Relaxed structures from a DFT study of Au on Pb's site in PbZrO3 (Pbam)

They can include metastable forms and reference structures, such as a clean host or a free molecule. Learned potentials proposed many of the starting structures, and made any amorphous part.

A periodic cell (AuO48Pb15Zr16, charge +1), relaxed in r2SCAN with forces of up to 0.20 eV/Å left:
80
Lattice="-5.9157 0 8.2202 5.9157 0 8.2202 0 11.8259 0" pbc="T T T"
O -0.147 8.938 1.776
O 0.27 2.726 1.988
Zr -1.398 7.355 2.068
Zr 1.529 4.496 2.166
O -0.035 5.826 2.198
O -0.048 11.745 2.457
Pb -1.72 4.413 4.025
Pb 1.181 1.437 4.129
O -1.297 1.843 4.11
O 1.595 4.045 4.134
Pb 1.829 7.492 4.112
O -1.643 7.707 4.105
O 1.339 9.962 4.112
Pb -1.173 10.346 4.159
O -3.005 5.952 5.832
O -0.025 11.793 5.792
O -2.967 0.021 5.9
O 2.939 5.897 5.851
O 2.918 0.027 6.03
O -0.061 5.845 6.013
Zr 4.363 1.409 6.092
Zr -1.556 1.468 6.182
Zr 1.4 4.448 6.16
Zr -1.423 7.369 6.175
Zr 1.53 10.345 6.163
Zr -4.373 10.407 6.156
O 3.215 3.108 6.344
O -2.676 3.164 6.319
O 0.211 2.784 6.44
O 2.794 8.732 6.374
O -3.104 8.774 6.398
O -0.157 8.971 6.396
O -1.205 1.137 8.216
O 4.875 1.242 8.216
Pb 1.218 1.524 8.224
Au -5.484 2.62 8.215
O -4.332 4.345 8.216
Pb -1.649 4.276 8.241
Pb 4.05 4.567 8.222
O 1.727 4.741 8.216
O -1.744 7.077 8.218
O 4.129 7.089 8.217
Pb 1.743 7.485 8.213
Pb -4.176 7.659 8.224
Pb 4.811 10.23 8.221
Pb -1.209 10.27 8.211
O -4.653 10.501 8.218
O 1.184 10.645 8.215
O 0.163 2.833 9.949
O -2.708 3.133 10.096
O 3.172 3.073 10.065
O -3.136 8.748 10.067
O 2.765 8.705 10.068
O -0.187 9.003 10.054
Zr 4.364 1.42 10.342
Zr -1.549 1.475 10.264
Zr 1.412 4.432 10.282
Zr -1.412 7.358 10.254
Zr -4.371 10.427 10.274
Zr 1.535 10.352 10.266
O 0.001 5.897 10.417
O 2.959 11.816 10.403
O -2.918 11.808 10.527
O -2.979 5.933 10.581
O 2.962 5.881 10.589
O 0.01 11.82 10.642
Pb -1.172 10.342 12.231
O -1.295 1.843 12.327
O 1.597 4.043 12.307
Pb 1.821 7.473 12.254
O -1.645 7.704 12.326
O 1.345 9.963 12.319
Pb 1.203 1.407 12.367
Pb -1.717 4.409 12.495
O -0.057 11.739 13.974
O -0.076 5.793 14.231
Zr 1.521 4.506 14.277
O 0.297 2.707 14.44
Zr -1.408 7.368 14.366
O -0.126 8.921 14.666

A periodic cell (AuO48Pb15Zr16, charge +3), relaxed in r2SCAN with forces of up to 0.14 eV/Å left:
80
Lattice="-5.9157 0 8.2202 5.9157 0 8.2202 0 11.8259 0" pbc="T T T"
O 0.047 8.822 1.558
O 0.417 2.574 1.868
Zr -1.423 7.377 2.054
Zr 1.458 10.193 2.12
O -0.075 5.814 2.254
O -0.528 11.338 2.682
O -1.313 1.868 4.083
O 1.667 4.096 4.1
Pb -1.74 4.43 4.077
O -1.523 8.208 4.065
O 1.379 9.987 4.138
Pb 1.277 1.631 4.249
Pb 1.794 7.265 4.209
Pb -1.035 10.324 4.506
O 0.068 0.008 5.742
O -2.854 5.959 5.669
O -2.631 11.5 5.656
O 3.013 5.897 5.825
O 0.08 6.008 5.956
Zr -1.522 1.496 6.14
Zr -4.385 10.372 6.124
O 3.04 0.006 6.154
Zr 1.452 4.454 6.179
Zr -1.44 7.38 6.201
Zr 1.652 10.389 6.229
O 0.179 2.805 6.264
O -2.785 3.059 6.334
O -0.27 9.161 6.294
O 3.105 3.02 6.434
O -3.218 8.691 6.384
O 2.829 8.752 6.471
O -1.204 1.215 8.168
Pb 1.266 1.477 8.237
Pb 4.2 4.34 8.178
Pb -1.706 4.392 8.208
O 1.793 4.75 8.223
O -4.091 4.787 8.196
O 4.207 7.041 8.235
O -1.708 7.074 8.194
Pb -4.229 7.379 8.201
Pb 4.579 10.167 8.245
O 1.172 10.725 8.209
O -4.678 10.952 8.207
O 4.969 1.21 8.295
Pb 1.785 7.438 8.28
Pb -1.232 10.308 8.346
Au -4.969 0.962 9.001
O -0.048 8.878 9.944
O 2.936 8.92 9.884
O 3.24 3.133 10.042
O -2.981 8.925 10.017
O -3.388 0.339 10.144
O 0.244 2.737 10.133
O -2.615 3.277 10.098
Zr -1.568 1.499 10.214
Zr -4.436 4.463 10.243
O 2.64 0.242 10.337
Zr 1.446 4.469 10.277
Zr -1.411 7.371 10.299
Zr 1.497 10.326 10.28
Zr 4.271 1.409 10.377
O -0.082 5.805 10.406
O -0.277 11.669 10.522
O -3.054 6.021 10.592
O 2.92 6.044 10.651
Pb 1.142 1.564 12.215
O -1.467 1.737 12.293
O 1.704 4.099 12.296
Pb -1.732 4.329 12.287
O -1.548 7.736 12.342
O 1.264 10.001 12.31
Pb -1.174 10.38 12.411
Pb 1.659 7.342 12.481
O 0.055 0.022 13.961
O 0.198 6.059 14.238
Zr -1.408 1.492 14.387
O 0.052 2.987 14.364
Zr 1.46 4.379 14.378
Zr -1.377 7.358 14.391
O -0.148 9.044 14.672

A periodic cell (AuO48Pb15Zr16, charge -1), relaxed in r2SCAN with forces of up to 0.20 eV/Å left:
80
Lattice="-5.9157 0 8.2202 5.9157 0 8.2202 0 11.8259 0" pbc="T T T"
O -0.15 8.935 1.824
O 0.292 2.707 2.009
O -0.002 5.832 2.127
Zr -1.396 7.341 2.067
O -0.083 11.731 2.418
Pb -1.778 4.337 4.045
Pb 1.155 1.473 4.092
O -1.351 1.801 4.117
O 1.662 4.071 4.09
Pb 1.837 7.397 4.083
O -1.605 7.719 4.1
O 1.302 9.952 4.101
Pb -1.192 10.368 4.116
O -2.964 5.93 5.741
O 2.899 0.006 5.85
O 2.947 5.906 5.847
O -0.052 11.76 5.816
O -0.03 5.851 6.032
O -2.966 11.824 5.955
Zr 1.425 4.425 6.131
Zr 1.527 10.347 6.131
Zr 4.358 1.381 6.185
Zr -1.554 1.45 6.171
Zr -4.386 4.456 6.2
Zr -1.414 7.355 6.158
Zr -4.38 10.389 6.178
O 0.244 2.751 6.34
O 3.214 3.107 6.337
O -3.127 8.731 6.329
O -2.666 3.164 6.371
O 2.803 8.748 6.399
O -0.141 8.945 6.445
O 4.268 0.975 8.217
O -1.167 1.152 8.218
Pb 1.238 1.526 8.217
Au -5.397 2.457 8.217
Pb -1.633 4.392 8.216
Pb 4.074 4.484 8.218
O 1.715 4.655 8.217
O -3.939 4.979 8.217
O -1.76 7.068 8.217
O 4.153 7.088 8.217
Pb -4.17 7.514 8.221
Pb 1.768 7.485 8.219
Pb 4.741 10.199 8.219
Pb -1.157 10.281 8.219
O -4.687 10.515 8.217
O 1.224 10.69 8.216
O 2.808 8.753 10.032
O -0.135 8.94 9.985
O 0.248 2.748 10.098
O 3.216 3.109 10.097
O -2.663 3.169 10.063
O -3.121 8.739 10.102
Zr 4.358 1.381 10.248
Zr -4.387 4.457 10.235
Zr -1.555 1.451 10.262
Zr 1.426 4.427 10.303
Zr -1.415 7.356 10.278
Zr 1.527 10.347 10.305
Zr -4.38 10.39 10.258
O -0.036 5.845 10.402
O -2.975 0.007 10.485
O 2.896 0.009 10.583
O 2.943 5.91 10.587
O -0.057 11.757 10.617
O -2.97 5.936 10.691
Pb 1.156 1.477 12.334
O -1.35 1.802 12.317
O 1.662 4.069 12.344
O -1.605 7.718 12.335
O 1.301 9.952 12.333
Pb -1.189 10.369 12.325
Pb -1.777 4.342 12.385
Pb 1.836 7.399 12.362
O -0.081 11.731 14.018
O 0.002 5.834 14.304
O 0.292 2.707 14.422
Zr -1.395 7.34 14.368
O -0.154 8.937 14.61

A periodic cell (AuO48Pb15Zr16, charge -3), relaxed in r2SCAN with forces of up to 0.17 eV/Å left:
80
Lattice="-5.9157 0 8.2202 5.9157 0 8.2202 0 11.8259 0" pbc="T T T"
O -0.179 8.949 1.792
O 0.032 2.941 2.008
Zr 1.401 4.399 2.018
Zr -1.438 7.348 2.069
O 0.039 5.954 2.187
O -0.046 11.777 2.405
Pb 1.771 7.336 3.982
O 1.577 4.154 4.121
O -1.659 7.723 4.098
O 1.356 9.961 4.113
O -1.381 1.767 4.179
Pb -1.804 4.303 4.164
Pb -1.263 10.475 4.172
Pb 1.052 1.54 4.291
O -3.015 5.959 5.781
O -2.82 11.642 5.838
O -0.044 11.794 5.802
O 2.916 0.034 5.945
O 2.84 5.997 5.899
O -2.644 3.29 6.142
O -0.139 5.812 6.099
Zr -1.466 7.381 6.145
Zr 1.541 10.366 6.133
Zr 4.447 1.468 6.188
Zr 1.403 4.463 6.153
Zr -4.405 10.411 6.154
Zr -1.681 1.461 6.292
O 0.19 2.756 6.331
O 3.101 3.088 6.31
O -3.179 8.707 6.322
O -0.164 8.96 6.421
O 2.845 8.825 6.522
O -0.949 1.053 8.218
O 4.438 1.296 8.218
Pb 1.301 1.537 8.213
Au -3.955 1.556 8.216
Pb 4.142 4.253 8.216
Pb -1.75 4.541 8.218
O 1.745 4.632 8.217
O -4.114 4.814 8.218
O 4.17 7.022 8.218
O -1.811 7.06 8.217
Pb 1.812 7.452 8.22
Pb -4.263 7.581 8.217
Pb 4.715 10.213 8.218
Pb -1.146 10.281 8.219
O -4.635 10.378 8.216
O 1.194 10.707 8.217
O 2.846 8.827 9.913
O -0.161 8.958 10.012
Zr -1.68 1.461 10.142
O 0.194 2.753 10.105
O 3.103 3.088 10.124
O -3.176 8.709 10.11
Zr 4.447 1.469 10.249
O -2.64 3.294 10.291
Zr 1.405 4.463 10.282
O -0.142 5.807 10.329
Zr -1.466 7.381 10.291
Zr -4.405 10.41 10.279
Zr 1.541 10.366 10.3
O 2.915 0.035 10.492
O 2.838 5.999 10.535
O -2.82 11.642 10.593
O -0.044 11.793 10.637
O -3.017 5.962 10.652
Pb 1.058 1.541 12.138
O -1.383 1.767 12.256
O 1.576 4.156 12.313
Pb -1.801 4.297 12.274
O -1.659 7.721 12.337
O 1.354 9.96 12.321
Pb -1.264 10.471 12.262
Pb 1.77 7.338 12.456
O -0.047 11.778 14.029
O 0.041 5.956 14.25
O 0.026 2.946 14.426
Zr 1.402 4.397 14.418
Zr -1.438 7.349 14.368
O -0.178 8.95 14.643

A periodic cell (AuO48Pb15Zr16, charge -2, atomic moments summing to 0.7 μB), relaxed in r2SCAN with forces of up to 0.10 eV/Å left:
80
Lattice="-5.9157 0 8.2202 5.9157 0 8.2202 0 11.8259 0" pbc="T T T"
O -0.169 8.942 1.771
O 0.089 2.889 1.942
Zr 1.394 4.405 2.018
Zr -1.442 7.349 2.064
O 0.019 5.933 2.196
O -0.065 11.76 2.422
Pb 1.776 7.35 3.985
O 1.602 4.121 4.106
O -1.649 7.732 4.101
O 1.331 9.961 4.116
Pb 1.105 1.537 4.247
O -1.36 1.797 4.154
Pb -1.828 4.322 4.157
Pb -1.234 10.441 4.156
O -2.997 5.94 5.787
O -0.045 11.8 5.795
O 2.904 0.043 5.933
O 2.863 5.98 5.859
O -2.871 11.709 5.897
O -0.109 5.827 6.088
Zr -1.45 7.38 6.148
Zr 1.542 10.371 6.139
Zr -1.615 1.46 6.215
Zr 4.441 1.463 6.194
O -2.685 3.216 6.247
Zr 1.415 4.459 6.151
Zr -4.41 10.401 6.158
O 0.215 2.752 6.317
O 3.13 3.103 6.308
O -3.177 8.711 6.333
O -0.165 8.968 6.434
O 2.838 8.82 6.514
O -1.088 1.131 8.217
O 4.412 1.27 8.217
Pb 1.273 1.541 8.215
Au -4.159 1.593 8.219
Pb 4.155 4.25 8.217
Pb -1.735 4.533 8.217
O 1.752 4.635 8.217
O -4.111 4.804 8.217
O 4.155 7.012 8.218
O -1.804 7.061 8.217
Pb -4.242 7.542 8.219
Pb 1.795 7.46 8.221
Pb 4.71 10.221 8.218
Pb -1.161 10.279 8.219
O -4.644 10.495 8.216
O 1.179 10.737 8.217
O 2.841 8.824 9.92
O -0.162 8.965 9.998
O 0.218 2.75 10.119
O 3.132 3.105 10.127
O -3.174 8.714 10.1
Zr -1.615 1.46 10.219
Zr 4.441 1.464 10.241
O -2.68 3.222 10.185
Zr 1.417 4.459 10.283
O -0.115 5.821 10.341
Zr -1.45 7.38 10.287
Zr -4.41 10.401 10.275
Zr 1.542 10.372 10.296
O 2.904 0.045 10.502
O -2.872 11.711 10.537
O -3 5.943 10.646
O 2.859 5.985 10.574
O -0.046 11.799 10.64
Pb 1.106 1.537 12.183
O -1.362 1.798 12.28
O 1.601 4.122 12.328
Pb -1.826 4.321 12.278
O -1.648 7.732 12.334
O 1.33 9.959 12.319
Pb -1.233 10.44 12.279
Pb 1.775 7.35 12.455
O -0.064 11.76 14.013
O 0.021 5.934 14.24
Zr 1.394 4.404 14.418
Zr -1.442 7.349 14.374
O 0.085 2.891 14.489
O -0.169 8.943 14.663

A periodic cell (AuO48Pb15Zr16, atomic moments summing to 0.9 μB), relaxed in r2SCAN with forces of up to 0.10 eV/Å left:
80
Lattice="-5.9157 0 8.2202 5.9157 0 8.2202 0 11.8259 0" pbc="T T T"
O -0.157 8.953 1.789
O 0.289 2.718 2.028
Zr 1.511 4.483 2.106
Zr -1.398 7.362 2.063
O -0.031 5.837 2.188
O -0.061 11.748 2.458
Pb -1.76 4.389 4.028
Pb 1.171 1.463 4.106
O -1.328 1.827 4.122
O 1.639 4.065 4.126
Pb 1.821 7.445 4.121
O -1.631 7.723 4.104
O 1.327 9.963 4.107
Pb -1.182 10.362 4.135
O -2.998 5.95 5.772
O 2.932 5.918 5.843
O -0.044 11.775 5.803
O -2.975 0.021 5.927
O 2.911 0.026 5.975
O -0.049 5.857 6.026
Zr 4.365 1.413 6.121
Zr 1.525 10.35 6.15
Zr -1.558 1.464 6.179
Zr 1.404 4.442 6.152
Zr -1.431 7.368 6.164
Zr -4.38 10.402 6.169
O 3.222 3.127 6.338
O -2.69 3.159 6.347
O 0.227 2.769 6.399
O 2.793 8.742 6.39
O -3.109 8.77 6.409
O -0.152 8.955 6.426
O -1.177 1.14 8.217
O 4.635 1.153 8.217
Pb 1.219 1.525 8.219
Au -5.386 2.522 8.217
Pb -1.698 4.351 8.219
Pb 4.088 4.508 8.218
O -4.133 4.707 8.217
O 1.75 4.712 8.216
O -1.778 7.038 8.219
O 4.136 7.072 8.218
Pb 1.752 7.485 8.213
Pb -4.177 7.576 8.22
Pb -1.195 10.278 8.212
Pb 4.78 10.256 8.217
O -4.691 10.567 8.218
O 1.198 10.667 8.218
O 0.204 2.79 10.019
O -3.133 8.75 10.048
O -0.175 8.977 10.023
O -2.708 3.142 10.071
O 3.199 3.107 10.088
O 2.771 8.72 10.056
Zr 4.368 1.42 10.315
Zr -1.554 1.472 10.26
Zr 1.41 4.431 10.284
Zr -1.424 7.36 10.267
Zr -4.378 10.413 10.262
Zr 1.528 10.354 10.283
O -0.011 5.889 10.412
O 2.941 0 10.465
O -2.943 11.821 10.503
O 2.947 5.907 10.597
O -0.021 11.793 10.634
O -2.98 5.938 10.659
O -1.329 1.829 12.316
O 1.639 4.068 12.313
Pb 1.817 7.436 12.268
O -1.633 7.724 12.33
O 1.327 9.963 12.327
Pb -1.179 10.36 12.268
Pb 1.183 1.446 12.363
Pb -1.757 4.39 12.452
O -0.07 11.742 13.979
O -0.061 5.814 14.245
Zr 1.502 4.49 14.335
O 0.304 2.707 14.406
Zr -1.405 7.371 14.371
O -0.138 8.937 14.656

A periodic cell (AuO48Pb15Zr16, charge +2, atomic moments summing to 0.9 μB), relaxed in r2SCAN with forces of up to 0.12 eV/Å left:
80
Lattice="-5.9157 0 8.2202 5.9157 0 8.2202 0 11.8259 0" pbc="T T T"
O 0.029 8.826 1.61
O 0.427 2.587 1.844
Zr -1.408 7.338 2.065
Zr 1.467 10.206 2.121
O -0.079 5.77 2.205
O -0.38 11.469 2.534
O -1.319 1.852 4.087
O 1.675 4.073 4.095
Pb -1.761 4.436 4.114
O -1.547 7.903 4.084
O 1.444 10.025 4.12
Pb 1.809 7.289 4.224
Pb 1.229 1.589 4.262
Pb -1.168 10.343 4.414
O -2.88 5.939 5.732
O 0.024 0.005 5.786
O 3.014 5.899 5.804
O -2.804 11.688 5.838
O 0.085 5.977 5.985
Zr -4.395 10.403 6.142
O 3.003 0.017 6.153
Zr -1.549 1.492 6.167
Zr 1.467 4.44 6.173
Zr -1.401 7.375 6.182
Zr 1.599 10.38 6.202
O 0.204 2.805 6.268
O -2.762 3.105 6.33
O -0.223 9.097 6.32
O 3.113 3.026 6.446
O -3.188 8.727 6.363
O 2.813 8.749 6.457
O -1.174 1.24 8.182
Pb 1.26 1.473 8.211
Pb -1.692 4.417 8.19
Pb 4.208 4.355 8.188
O 1.794 4.745 8.22
O -4.086 4.788 8.2
O 4.189 7.032 8.22
O -1.729 7.053 8.203
Pb -4.189 7.385 8.183
O 1.183 10.724 8.22
O -4.718 10.944 8.213
O 4.97 1.232 8.275
Pb 1.79 7.442 8.275
Pb 4.58 10.173 8.265
Pb -1.213 10.299 8.311
Au -4.961 0.976 8.968
O -0.048 8.881 9.948
O 2.939 8.905 9.927
O 3.243 3.147 10.036
O -2.975 8.918 9.977
O -3.367 0.347 10.102
O 0.256 2.731 10.147
O -2.595 3.286 10.093
Zr -1.555 1.506 10.219
Zr -4.422 4.453 10.244
Zr 1.443 4.468 10.273
Zr -1.411 7.375 10.294
Zr 1.499 10.33 10.284
O 2.693 0.213 10.361
Zr 4.283 1.431 10.362
O -0.097 5.794 10.4
O -0.259 11.677 10.537
O -3.055 6.025 10.615
O 2.902 6.019 10.613
Pb 1.143 1.564 12.253
O -1.484 1.74 12.295
O 1.711 4.104 12.3
Pb -1.726 4.348 12.272
O -1.569 7.747 12.338
O 1.286 10.014 12.32
Pb -1.184 10.383 12.408
Pb 1.745 7.354 12.48
O 0.007 0.005 13.946
O 0.178 6.044 14.242
O 0.068 2.958 14.344
Zr -1.433 1.488 14.383
Zr 1.451 4.387 14.389
Zr -1.371 7.364 14.391
O -0.164 9.043 14.691

A periodic cell (AuO48Pb15Zr16, charge +1), relaxed in r2SCAN with forces of up to 0.28 eV/Å left:
80
Lattice="-5.9157 0 8.2202 5.9157 0 8.2202 0 11.8259 0" pbc="T T T"
O 0.086 2.872 1.704
O -0.127 8.922 1.797
Zr -1.38 7.338 2.049
Zr -1.424 1.482 2.055
O -0.156 11.683 2.242
O 0.071 5.894 2.264
Pb 1.788 7.426 3.953
Pb -1.202 10.356 3.987
O -1.75 1.696 4.09
O 1.753 3.802 4.083
O -1.577 7.741 4.112
O 1.257 10.041 4.088
Pb -1.766 4.433 4.172
Au 1.98 1.925 4.81
O 2.882 5.946 5.718
O -2.986 5.958 5.786
O -0.334 11.499 5.947
O 2.554 0.339 5.974
O 0.438 2.558 6.005
O -0.075 5.754 5.973
Zr -1.457 1.419 6.118
Zr 1.457 10.346 6.116
O -3.141 0.179 6.182
Zr 1.523 4.515 6.233
Zr -1.387 7.358 6.159
Zr -4.402 10.365 6.157
O -2.652 3.148 6.428
O -3.015 8.855 6.406
O 2.858 8.869 6.417
O -0.009 8.826 6.509
O 3.322 3.272 6.571
Pb -1.234 10.372 8.073
O 4.488 1.099 8.195
O -1.097 1.285 8.194
Pb -1.726 4.38 8.223
O 1.608 4.732 8.236
O -4.138 4.818 8.214
O -1.772 7.024 8.223
O 4.158 7.07 8.21
Pb -4.161 7.491 8.186
Pb 1.761 7.556 8.227
O -4.757 10.643 8.203
O 1.223 10.768 8.207
Pb -4.374 1.444 8.284
Pb 1.46 1.403 8.312
Pb 4.724 10.298 8.296
Pb 4.274 4.375 8.365
O -2.868 2.987 9.805
O 3.086 3.064 10.002
O -0.112 8.948 9.978
O -3.168 8.689 10.095
O 2.816 8.791 10.068
O -2.978 11.824 10.095
Zr -1.505 1.472 10.242
Zr -4.453 4.373 10.249
O 0.133 2.816 10.325
Zr 1.425 4.432 10.3
Zr -1.391 7.405 10.26
Zr -4.377 10.389 10.268
Zr 1.492 10.362 10.271
O 2.769 0.155 10.369
O -0.004 5.904 10.551
O -2.93 5.822 10.708
O 2.963 5.907 10.651
O -0.111 11.783 10.669
Pb 1.625 1.499 12.208
O -2.013 1.661 12.337
Pb 1.826 7.398 12.284
O -1.623 7.709 12.319
O 1.297 10.056 12.33
Pb -1.179 10.447 12.32
O 1.735 4.037 12.365
Pb -1.622 4.629 12.361
O -0.202 11.727 14.047
O -0.072 5.835 14.175
Zr 1.45 4.468 14.394
Zr -1.414 7.431 14.378
Zr -1.368 1.556 14.474
O 0.252 2.777 14.591
O -0.075 8.907 14.62

A periodic cell (AuO48Pb15Zr16, charge +3), relaxed in r2SCAN with forces of up to 0.29 eV/Å left:
80
Lattice="-5.9157 0 8.2202 5.9157 0 8.2202 0 11.8259 0" pbc="T T T"
O -0.331 3.332 1.56
O -0.175 8.973 1.737
Zr -1.438 1.457 2.028
Zr 1.443 4.419 2.023
Zr -1.386 7.366 2.063
O 0.231 6.085 2.292
O -0.046 11.815 2.351
Pb 1.708 7.431 3.907
Pb -1.153 10.42 4.005
O -1.74 1.751 4.072
O 1.69 3.796 4.103
O -1.596 7.629 4.075
O 1.28 10.026 4.104
Pb -1.71 4.452 4.222
Au 2.026 1.973 4.909
O 2.881 5.938 5.684
O -2.971 5.926 5.803
O -0.29 11.534 5.936
O 2.603 0.375 6.041
O -0.076 5.766 6.011
O -3.178 0.217 6.13
Zr -1.413 1.44 6.111
O 0.471 2.58 6.082
Zr 1.486 10.352 6.131
Zr 1.492 4.574 6.227
Zr -1.416 7.387 6.177
Zr -4.424 10.338 6.155
O -3.068 8.793 6.272
O -2.639 3.147 6.418
O 0.016 8.816 6.485
O 2.91 8.854 6.534
O 3.523 3.405 6.803
Pb -4.296 1.375 8.104
O 4.694 1.078 8.201
O -1.221 1.275 8.194
O -4.18 4.822 8.206
O 4.292 6.61 8.185
O -1.77 7.054 8.217
Pb -4.224 7.442 8.247
Pb 1.602 7.595 8.209
Pb 4.691 10.318 8.211
Pb -1.203 10.413 8.171
O -4.717 10.685 8.189
O 1.219 10.714 8.212
Pb -1.763 4.372 8.253
O 1.61 4.751 8.25
Pb 1.388 1.415 8.397
Pb 3.965 4.442 8.63
O -2.988 2.945 9.841
O 2.894 2.898 9.852
O -0.117 8.957 9.946
O 2.816 8.701 9.971
O -3.2 8.663 10.133
O -2.898 11.73 10.147
O 2.917 0.053 10.315
Zr -1.567 1.478 10.267
O 0.003 2.885 10.27
Zr -1.417 7.418 10.263
Zr 1.539 10.35 10.265
Zr -4.389 10.404 10.267
Zr 1.319 4.417 10.353
O 3.194 5.61 10.434
O 0.03 5.955 10.559
O -0.059 11.808 10.595
O -2.901 5.8 10.668
Pb -1.184 10.453 12.238
Pb 1.664 1.532 12.345
O 1.771 4.035 12.33
O -1.558 7.706 12.332
O 1.284 9.999 12.31
O -2.007 1.708 12.378
Pb -1.613 4.647 12.352
Pb 1.753 7.472 12.457
O -0.201 11.694 14.033
O -0.022 5.847 14.056
O 0.376 2.677 14.42
Zr 1.458 4.477 14.387
Zr -1.439 7.39 14.356
Zr -1.307 1.546 14.493
O -0.065 8.855 14.681

A periodic cell (AuO48Pb15Zr16, charge -1), relaxed in r2SCAN with forces of up to 0.21 eV/Å left:
80
Lattice="-5.9157 0 8.2202 5.9157 0 8.2202 0 11.8259 0" pbc="T T T"
O 0.053 2.892 1.674
O -0.115 8.899 1.807
Zr 1.43 4.383 2.027
Zr -1.399 7.367 2.04
Zr -1.49 1.447 2.093
O -0.112 11.702 2.242
O -0.002 5.855 2.277
Pb -1.828 4.488 4.047
O -1.742 1.763 4.099
O 1.692 3.799 4.108
Pb 1.772 7.385 4.103
O -1.644 7.748 4.093
O 1.327 9.974 4.097
Pb -1.122 10.386 4.166
Au 1.161 1.798 4.552
O 0.216 0.225 5.627
O 2.983 5.838 5.713
O -2.878 5.84 5.791
O 0.104 6.003 5.958
Zr -1.51 1.512 6.138
Zr 4.36 1.453 6.131
Zr 1.568 10.376 6.132
O 3.179 11.609 6.089
O -2.759 11.68 6.11
Zr 1.433 4.422 6.195
Zr -1.397 7.397 6.151
Zr -4.349 10.386 6.159
O -3.218 8.649 6.308
O 2.683 8.658 6.336
O -0.286 9.142 6.268
O -2.892 2.985 6.508
O 3.084 3.032 6.518
O -0.076 3.081 6.692
O -1.158 1.025 8.208
O 4.713 1.108 8.172
Pb -4.74 1.549 8.164
Pb -1.711 4.348 8.18
Pb 4.216 4.287 8.246
O -4.235 4.801 8.224
O 1.75 4.849 8.203
O -1.759 7.141 8.197
O 4.128 7.074 8.199
Pb 1.75 7.44 8.232
Pb -4.188 7.485 8.226
O -4.702 10.565 8.195
O 1.143 10.633 8.168
Pb 1.215 1.512 8.305
Pb -1.289 10.355 8.26
Pb 4.712 10.403 8.291
O -2.821 3.014 9.905
O 3.083 3.051 9.944
O 0.151 2.83 10.015
O -3.172 8.69 10.048
O 2.79 8.726 10.038
O -0.179 8.986 10.092
Zr 1.529 10.354 10.239
O 2.908 0.027 10.255
Zr -1.578 1.426 10.269
Zr 1.414 4.457 10.257
Zr -1.44 7.388 10.267
Zr -4.398 10.377 10.299
O -2.869 11.699 10.313
O -0.03 5.896 10.411
O 0.041 0.021 10.589
O 2.973 5.873 10.648
O -2.963 5.835 10.694
Pb 1.191 1.461 12.244
O -1.335 1.793 12.306
O 1.631 4.058 12.319
Pb -1.778 4.479 12.304
O -1.655 7.755 12.317
O 1.395 10.038 12.307
Pb 1.824 7.454 12.369
Pb -1.123 10.315 12.393
O 0.133 0.087 14.037
O 0.04 5.972 14.188
Zr 1.412 4.456 14.382
Zr -1.433 7.386 14.373
O -0.236 9.05 14.491
O 0.099 2.896 14.648

A periodic cell (AuO48Pb15Zr16, charge -3), relaxed in r2SCAN with forces of up to 0.11 eV/Å left:
80
Lattice="-5.9157 0 8.2202 5.9157 0 8.2202 0 11.8259 0" pbc="T T T"
O 0.051 2.933 1.677
Zr -1.422 7.401 2.038
O -0.151 8.954 2.002
Zr -1.468 1.488 2.092
Zr 1.401 4.425 2.058
O -0.037 11.768 2.133
O 0.009 5.935 2.184
Au 2.002 1.19 4.085
O -1.554 1.743 4.099
O 1.623 4.234 4.099
Pb -1.849 4.471 4.082
Pb 1.731 7.469 4.07
O -1.691 7.752 4.102
O 1.36 9.939 4.106
Pb -1.102 10.233 4.161
O -2.916 5.853 5.741
O 3.034 5.845 5.846
Zr 4.273 1.438 6.043
O 0.018 5.941 6.034
O -0.026 11.771 6.01
Zr -1.463 1.481 6.111
Zr 1.402 4.42 6.133
Zr 1.562 10.445 6.135
Zr -1.419 7.386 6.17
O -0.185 8.979 6.175
Zr -4.393 10.392 6.183
O -2.863 11.742 6.177
O 2.674 8.646 6.325
O -3.213 8.671 6.299
O 3.268 11.496 6.392
O 0.046 2.936 6.524
O -2.876 3.008 6.467
O 3.08 3.05 6.477
Pb -4.789 1.593 8.078
Pb -1.321 10.539 8.148
O 4.691 1.183 8.152
Pb -1.76 4.281 8.212
Pb 4.154 4.297 8.198
O -4.193 4.825 8.204
O 1.73 4.83 8.216
O 4.137 7.149 8.215
O -1.784 7.181 8.207
Pb 1.718 7.514 8.167
O -4.68 10.402 8.222
O 1.194 10.451 8.2
O -1.219 1.163 8.265
Pb -4.221 7.565 8.269
Pb 4.601 10.555 8.324
Pb 1.125 1.574 8.351
O -2.829 3.055 9.935
O 0.06 2.942 9.951
O 3.047 3.022 9.966
O -2.641 11.486 10.033
O -3.239 8.646 10.124
O 2.729 8.698 10.078
Zr -1.449 7.406 10.244
O -0.25 9.076 10.231
Zr 1.528 10.387 10.242
O 3.037 11.762 10.21
Zr 1.395 4.476 10.252
Zr -4.366 10.457 10.307
Zr -1.645 1.437 10.384
O 0.021 5.982 10.447
O 0.131 0.146 10.531
O -2.894 5.859 10.581
O 2.99 5.86 10.673
Pb 1.25 1.452 12.322
O -1.003 1.919 12.323
O 1.616 4.047 12.321
Pb -1.826 4.565 12.318
O -1.709 7.748 12.321
O 1.378 10.109 12.317
Pb -1.11 10.168 12.322
Pb 1.805 7.462 12.355
O 0.133 0.143 14.121
O 0.036 5.994 14.184
Zr 1.397 4.476 14.392
Zr -1.456 7.406 14.397
O -0.247 9.067 14.399
O 0.06 2.945 14.691
